Calculated properties

crystal  space group  functional  remark  result  lab value
Cd5HgSe6  P3m1, #156  PET-MAD-S 1.6 (machine-learned potential)  -  volume 29.0 Å³/atom  -
Sc2S2O6ClF  Pm, #6  HSE  -  calculated band gap 5.26 eV  -
Hf2PtSe3STe2  Cm, #8  BEEF-vdW  -  volume 27.6 Å³/atom  -
KCuC2  P4/mmm, #123  SG4  -  mean electron effective mass 0.54 m_e  -
TiS2  Pbcn  HSE  -  calculated band gap 1.05 eV  TiS2 (C6 (CdI2 type), P-3m1): optical gap = 0.7 eV (298 K, near-stoichiometric, slightly Ti-rich)
MnCoAs4  P2/m, #10  rVV10  -  calculated band gap 0.00 eV  -
SnGe5N8  Pm, #6  r²SCAN  doubtful  hole mass (harmonic mean over directions) 5.261 m_e  -
VSi4C5  P3m1, #156  GGA-PBEsol  without LO-TO splitting  highest zone-center phonon frequency 870 cm-1  -
MgHgTe2  Pmn21, #31  GGA-PBEsol  -  hole mass (harmonic mean over directions) 0.142 m_e; shear modulus (Hill average) 12.17 GPa; Young's modulus (Hill average) 33.01 GPa; Poisson's ratio (Hill average) 0.357; longitudinal speed of sound in a polycrystal 3.049 km/s  -
CdGaAsSe  R3m, #160  r²SCAN  -  volume 25.5 Å³/atom  -
Ba3SrSi2S8  C2, #5  rev-vdW-DF2  -  hole mass (harmonic mean over directions) 1.245 m_e  -
Ta2Se  P4/nmm, #129  DFT-LDA  -  volume 17.9 Å³/atom  volume = 18.67 Å³/atom (diffraction)